Calculated properties

At the HSE06 level, Sr2LaTaO6 (P21/c) shows a computed minimum direct band gap of 5.50 eV. According to HSE06, rubidium niobium arsenide (Rb7NbAs4) (Pmn21, no. 31) has a computed minimum direct band gap of 1.66 eV. Experimentally, it has a band gap of 1.8 eV. According to HSE06, copper zirconium tantalum sulfide (CuZrTaS5) (Cmc21, no. 36) has a computed minimum direct band gap of 0.66 eV. At the HSE06 level, rubidium lithium tin telluride (RbLiSn2Te3) (R3m, no. 160) shows a computed minimum direct band gap of 1.50 eV. According to HSE06, SnBrF (P4/nmm, no. 129) has a computed minimum direct band gap of 2.92 eV. According to HSE06, tetragonal scheelite bismuth vanadate (I41/a, no. 88) has a computed minimum direct band gap of 3.37 eV. According to HSE06, Li3B7O12 (P-1, no. 2) has a computed minimum direct band gap of 7.50 eV. At the HSE06 level, NaBi3O4Cl2 (Amm2, no. 38) shows a computed minimum direct band gap of 3.76 eV. As measured, NaBi3O4Cl2 (alloy, I4/mmm) has a band gap of 3.04 eV (UV-vis diffuse reflectance). At the HSE06+D3 level, lithium thioindate (Pmc21, no. 26) shows a computed minimum direct band gap of 3.18 eV, a density of 3.58 g/cm3 and an energy relative to competing phases of -40 meV/atom. In the lab, LiInS2 (Pna21) shows a density of 3.52 g/cm³ (single crystal, as-grown, yellowish). In the lab, LiInS2 (orthorhombic wurtzite-type (beta-NaFeO2 type), Pna21) shows a band gap of 3.57 eV (single crystal, 300 K, optical absorption edge). At the HSE06 level, bismuth uranate (P-3m1, no. 164) shows a computed minimum direct band gap of 3.11 eV. At the HSE06 level, sodium magnesium cobalt hydride (NaMgCoH6) (F-43m, no. 216) shows a computed minimum direct band gap of 4.66 eV. According to HSE06, AlSCl (Pmn21, no. 31) has a computed minimum direct band gap of 4.94 eV.